Calculated properties

orthorhombic Re₃B in Pnma, No. 62
functional: DFT-PBE
magnetization M: 0.00 μB per atom

monoclinic HgSi₂O₅ in C2, No. 5
functional: r2SCANh
magnetization M: 0.00 μB per atom

Hf3Pt15Sn2 in P4/mmm
functional: DFT-PBE
magnetization M: 0.00 μB per atom

RbBaCuC4 in R3m
functional: DFT-HSE06
calculated direct band gap: 3.80 eV
calculated density: 2.65 g/cm3
signed distance to the hull of all other phases (positive above): 340 meV atom⁻¹

tetragonal Rb₂ThBr₆ in I4/m, No. 87
functional: DFT-r2SCAN
formation enthalpy: -2.04 eV/atom

orthorhombic Rb₃Fe₂Cl₈ in Amm2, No. 38
functional: r2SCAN+U+rVV10
remark: the magnetic order is undecided
largest local moment: 3.99 μ_B
saturation magnetization: 0.03 T
energy change from FM to the most stable non-FM ordering: -118.1 meV per magnetic atom

BaTaPN4 in I-4
functional: DFT-r2SCAN
formation enthalpy: -1.20 eV/atom

rhombohedral BeCm₂TiO₆ in R-3, No. 148
functional: DFT-r2SCAN
atomic volume: 10.7 A^3/atom

orthorhombic CsCoS₂ in Cmce, No. 64
functional: DFT-r2SCAN
calculated density: 3.73 g/cm3
signed distance to the hull of all other phases (positive above): 23 meV atom⁻¹
E_coh per atom: 3.67 eV/atom

rhombohedral GaSiS in R-3m, No. 166
functional: optB86b-vdW
formation enthalpy: -0.43 eV/atom

orthorhombic CaBiO₂Cl in Amm2, No. 38
functional: r2SCAN+rVV10
magnetization M: 0.00 μB per atom

orthorhombic copper silver sulfide in Pbcm, No. 57
functional: r2SCANh
calculated direct band gap: 1.61 eV
calculated density: 5.71 g/cm3
measured: AgCuS (room-temperature orthorhombic (beta), Cmc21): band gap = 0.9 eV (optical diffuse reflectance); AgCuS (stromeyerite, Cmcm): density = 6.26 g/cm³ (calculated from X-ray cell)